Simulation summary

1. tetragonal LuMo5 (space group P4/mmm), -1% uniaxial strain along [100]: DFT-r2SCAN theoretical VBM–CBM gap 0.00 eV
2. orthorhombic BaSnSSe (space group Pmm2), on the lattice of SrSnSSe: DFT-HSE06 theoretical VBM–CBM gap 0.42 eV
3. tetragonal AlTaO4 (space group I41md): PBEsol0+SOC theoretical VBM–CBM gap 5.05 eV
4. Ge3SiO8 (space group R-3): LAK theoretical VBM–CBM gap 2.85 eV
5. trigonal AgScMnCl6 (space group P312): revPBE0 theoretical VBM–CBM gap 4.90 eV
6. Pt3Au2 (space group P-3m1): LDA (VWN) theoretical VBM–CBM gap 0.00 eV
7. orthorhombic Ir5Si (space group Cmmm): vdW-DF-cx theoretical VBM–CBM gap 0.00 eV
8. trigonal Ac2NOCl (space group P3m1): HSE12 theoretical VBM–CBM gap 3.06 eV
9. tetragonal CaAuRuSi2 (space group I-4m2): DFT-HSE06 theoretical VBM–CBM gap 0.00 eV
10. hexagonal K2Be2PAs (space group P-6m2): DFT-HSE06 theoretical VBM–CBM gap 1.62 eV
11. rhombohedral In2Ga2Al3N7 (space group R3m): DFT-HSE06 theoretical VBM–CBM gap 1.74 eV
12. SrCaGe (space group F-43m), on the lattice of SrCaSi: GLLB-SC theoretical VBM–CBM gap 1.37 eV
13. InGaZnO4 (space group R3m): DFT-HSE06 theoretical VBM–CBM gap 3.01 eV [observed: InGaZnO4 (R-3m): band gap = 3.5 eV (single crystal)]
14. trigonal Sn2GeSi5 (space group P3m1): DFT-PBEsol theoretical VBM–CBM gap 0.00 eV
15. tetragonal NaLiH2 (space group P4/mmm): HSE06@PBE theoretical VBM–CBM gap 4.71 eV
16. Zn3Al (space group Pm-3m): rSCAN theoretical VBM–CBM gap 0.00 eV
17. monoclinic BaSr5Ga6 (space group Cm): SOGGA11 theoretical VBM–CBM gap 0.00 eV
18. rhombohedral Ba2AuP (space group R-3m): DFT-HSE06 theoretical VBM–CBM gap 1.20 eV
19. tetragonal Li2ZnSnTe4 (space group I-42m): DFT-HSE06 theoretical VBM–CBM gap 1.33 eV
20. Hf2PtS6 (space group P-3m1), +2% uniaxial strain along [11-20]: r2SCAN50+SOC theoretical VBM–CBM gap 3.87 eV
21. orthorhombic Ni2SeO (space group Fmmm): HISS (remark: doubtful) theoretical VBM–CBM gap 1.98 eV
22. V2CGe (space group P63/mmc), +2.25% shear strain between [1-100] and [11-20]: DFT-HSE06 theoretical VBM–CBM gap 0.00 eV [observed: unstrained V2CGe (MAX phase, P63/mmc): band gap = 0 eV (a metal, no gap)]
23. monoclinic SnHf2SiO8 (space group C2/m), on the lattice of SnGe2SiO8: DFT-HSE06 theoretical VBM–CBM gap 4.54 eV
24. rhombohedral Al5AsSb4 (space group R3m), -0.8% biaxial strain in the (0001) plane: LMBJ theoretical VBM–CBM gap 1.03 eV
25. monoclinic BiSeBr (space group P21/m): HSE06+D3 theoretical VBM–CBM gap 1.84 eV [observed: BiSeBr (Pnma): band gap = 1.5 eV (experimental value quoted from Springer Materials)]
26. orthorhombic Bi2SiO5 (space group Cmc21): revTPSS theoretical VBM–CBM gap 2.87 eV
27. monoclinic LiH3O2 (space group C2/m): DD-PBE0 theoretical VBM–CBM gap 9.57 eV
28. SrCaI4 (space group Cmmm): DFT-HSE06 theoretical VBM–CBM gap 4.55 eV
29. Zn2SnGeP4 (space group I-4), +1.2% shear strain between [100] and [001]: MN15 theoretical VBM–CBM gap 3.15 eV
30. rhombohedral Si2Br (space group R-3m), on the lattice of Si2Cl: r2SCAN+rVV10 theoretical VBM–CBM gap 1.11 eV
31. tetragonal GaMoO4F (space group P4/nmm), at 8 GPa: GW (G₀W₀@HSE06) theoretical VBM–CBM gap 5.97 eV
32. Tl3SbS3 (space group Cm), on the lattice of In3SbS3: DFT-HSE06 theoretical VBM–CBM gap 0.00 eV [observed: unstrained Tl3SbS3 (R3m): band gap = 1.48 eV (direct)]